Formula & Space group & System & Theory & Result & measured \\
\hline
Cd2Zn5Se7 & R3m & - & r2SCAN & theoretical smallest direct gap 1.321 eV & - \\
Sr2AuN & #166 & - & PBEsol+D3(BJ) & theoretical smallest direct gap 0.532 eV & - \\
AuGaTe2 & #122 & - & HISS & theoretical smallest direct gap 0.685 eV; hole mass (harmonic mean over directions) 0.118 m_e & - \\
β-CuAlO2 & - & - & PBEsol & theoretical smallest direct gap 0.630 eV & - \\
Ti2Fe3P2 & R3m & - & r2SCAN0+SOC & theoretical smallest direct gap 2.881 eV & - \\
BaSi6N8O & #44 & -2.4% biaxial strain in the (001) plane & BLYP+D3 & theoretical smallest direct gap 4.574 eV & - \\
ordered Sc0.4In0.6N & #44 & - & DD-r2SCANH & theoretical smallest direct gap 2.215 eV & - \\
BaMg2N2 & P-3m1 & - & PBEsol & theoretical smallest direct gap 1.265 eV & - \\
Na2Pd3O4 & #71 & - & DD-RSH-CAM & theoretical smallest direct gap 2.889 eV & - \\
Cu2CrS4 & #121 & at 8 GPa & HSE06 & theoretical smallest direct gap 1.295 eV & - \\
In3GaP2As2 & #38 & +2.25% shear strain between [100] and [010] & r2SCAN-L & theoretical smallest direct gap 0.226 eV & - \\
KNaTiF6 & #149 & - & DD-PBE0 & theoretical smallest direct gap 11.39 eV & - \\
Na3PS4 & Pmn21 & on the lattice of Ag3PS4 & HSE06 & theoretical smallest direct gap 3.667 eV & unstrained Na3PS4 (P-421c): band gap = 4.05 eV (powder, UV-vis diffuse reflectance) \\
ordered W0.5Mo0.5S2 & #187 & - & r2SCAN0 & theoretical smallest direct gap 2.712 eV & W0.5Mo0.5S2 (alloy, 2H, P63/mmc): smallest direct gap = 1.94 eV (80 K, reflectance spectroscopy) \\
chalcopyrite CdSiP2 & - & +1.5% uniaxial strain along [100] & HSE06 & theoretical smallest direct gap 1.958 eV; energy relative to the unstrained cell 1.274 meV/atom; uniaxial stress, positive in tension 1.297 GPa & unstrained CdSiP2 (I-42d): smallest direct gap = 2.65 eV (298 K) \\
K2SrCdCl6 & #225 & - & AK13 & theoretical smallest direct gap 5.985 eV & - \\